Benchmark for FeSi2 (Cmce)

Density. Calculations give 5.1 g/cm³ with PBEsol, 5.1 g/cm³ with r2SCAN+rVV10, 5.148 g/cm³ with HSE06, 5.08 g/cm³ with r²SCAN and 5.24 g/cm³ with HSEsol. Measurements give 4.9 g/cm³ (300 K), 4.74 g/cm³ and 4.94 g/cm³ (β, X-ray).

Formation energy. Calculations give -0.077 eV/atom with HSE06, -0.56 eV/atom with PBE+D3, -0.31 eV/atom with the RPA on formation and cohesion (on r2SCAN's orbitals), -0.366 eV/atom with BEEF-vdW, -0.45 eV/atom with vdW-DF3-opt2, -0.152 eV/atom with r2SCANh, -0.557 eV/atom with LDA, -0.35 eV/atom with MS-B86bl, -0.284 eV/atom with r²SCAN, -0.09 eV/atom with PBE0, -0.564 eV/atom with PBEsol, -0.494 eV/atom with SevenNet-0 (machine-learned potential), -0.444 eV/atom with PBE and -0.438 eV/atom with rev-vdW-DF2. Measurements give -18.6 kcal/mol, or -0.269 eV/atom (formation enthalpy, 298 K), -81.9 kJ/mol, or -0.283 eV/atom (formation enthalpy) and -81.2 kJ/mol, or -0.281 eV/atom (formation enthalpy, 298 K).

Volume. Calculations give 12.07 Å³/atom with r2SCANh, 12.04 Å³/atom with r2SCAN+D3, 11.89 Å³/atom with revPBE+D3, 12.22 Å³/atom with r²SCAN, 12.11 Å³/atom with AM05, 12.02 Å³/atom with PBE0, 12.69 Å³/atom with rVV10, 12.49 Å³/atom with PBE, 12.1 Å³/atom with r2SCAN+D4, 11.91 Å³/atom with LDA, 12.04 Å³/atom with HSE06, 12.18 Å³/atom with MS2, 13.27 Å³/atom with vdW-DF2 and 12.17 Å³/atom with PBEsol. In the lab it is 12.54 Å³/atom (diffraction).